## V8Te3Se (I4mm)
HSEsol results
theoretical band gap: 0.00 eV

## MgTi2Pd3 (P4/mmm), on the lattice of MgSc2Pd3
HISS results
remark: doubtful: the cell isn't fully relaxed
theoretical band gap: 0.00 eV

## Ti5Ir (P4/mmm)
revTPSS results
theoretical band gap: 0.00 eV

## BeZnGe2As4 (I-42m)
HISS results
theoretical band gap: 0.75 eV

## Pb2HgSn3Se6 (C2/m), -3% uniaxial strain along [010]
HSE06 results
theoretical band gap: 0.36 eV

## silver tetrachloroaurate (AgAuCl4) (C2/c)
LDA results
theoretical band gap: 0.48 eV

## SrAg2AlGe (Imm2)
r2SCAN results
theoretical band gap: 0.00 eV

## LiHfPdAl (F-43m)
HSE06 results
theoretical band gap: 1.09 eV

## Ga4BAs4Sb (R3m)
r2SCAN results
theoretical band gap: 0.00 eV

## Cd7S4TeSe2 (Cm)
mBEEF results
theoretical band gap: 0.99 eV

## MgGaAlSeSTe2 (P1), +0.5% biaxial strain in the (010) plane
HISS results
theoretical band gap: 2.99 eV

## In3Ga3AlSb7 (R3m)
MN12-SX results
theoretical band gap: 0.00 eV

## ZnIn2 (I4/mcm)
HSE06 results
theoretical band gap: 0.00 eV

## Zr2PdSi2 (P4/mbm)
r2SCAN results
theoretical band gap: 0.00 eV

## NaSr2CsCl6 (R3)
r2SCAN results
theoretical band gap: 5.78 eV

## ScInSe2 (P6_3/mmc)
optB88-vdW results
theoretical band gap: 0.22 eV

## Hf3TiCN2 (I4mm)
HSE06 results
theoretical band gap: 0.00 eV

## InAl4P3As2 (R3m), at 3 GPa
HSE06 results
theoretical band gap: 1.76 eV

## MgY4Se7 (Cm)
revPBE0 results
theoretical band gap: 2.07 eV

## K2RuClBr5 (I4mm)
HSE06 results
remark: doubtful
theoretical band gap: 1.53 eV

## titanium dioxide-II (Pbcn), +2.4% uniaxial strain along [010]
rev-vdW-DF2 results
theoretical band gap: 2.58 eV
experiment: TiO2 (Pbcn): optical gap 3.18 eV (nanostructure, roughly, taken as an indirect gap, at an unstated temperature, by EELS and diffuse reflectance, on a nanocrystalline powder)

## Sb2Se2Te (R3m), -2.4% uniaxial strain along [1-100]
LC-ωPBE results
theoretical band gap: 4.50 eV

## MgZnHg4Se4Te2 (Cm), at 8 GPa
r2SCAN results
remark: doubtful: two programs disagree under PBEsol
theoretical band gap: 0.90 eV

## CaC2-type barium peroxide, -4.5% biaxial strain in the (110) plane, other dimensions held
HSEsol results
theoretical band gap: 3.56 eV

## cupric oxide (CuO) (P4_2/mmc)
r2SCAN+D4 results
theoretical band gap: 0.00 eV

## BaPdInGa (R3m)
LDA results
theoretical band gap: 0.00 eV

## Rb2KTlBr4 (P2/m)
N12 results
theoretical band gap: 3.81 eV

## Ca2LaTaO6 (R-3), -0.8% biaxial strain in the (0001) plane
HSE06 results
theoretical band gap: 5.21 eV

## MgBeZn2Te4 (R3m)
r2SCAN results
theoretical band gap: 2.20 eV

## aluminum phosphide (AlP) (P4_2/mnm), on the lattice of AlAs
PBEsol results
theoretical band gap: 1.59 eV
experiment: unstrained AlP (zincblende, F-43m): band gap 2.41 eV (298 K, indirect)

## Ta3Ni (Pm-3n)
PBEsol+DMFT results
theoretical band gap: 0.00 eV

## zinc indium selenide (ZnIn2Se4) (P-42m), -2% biaxial strain in the (001) plane
PBEsol results
theoretical band gap: 0.94 eV
experiment: unstrained ZnIn2Se4 (defect chalcopyrite, I-4): band gap 1.82 eV (photoelectric)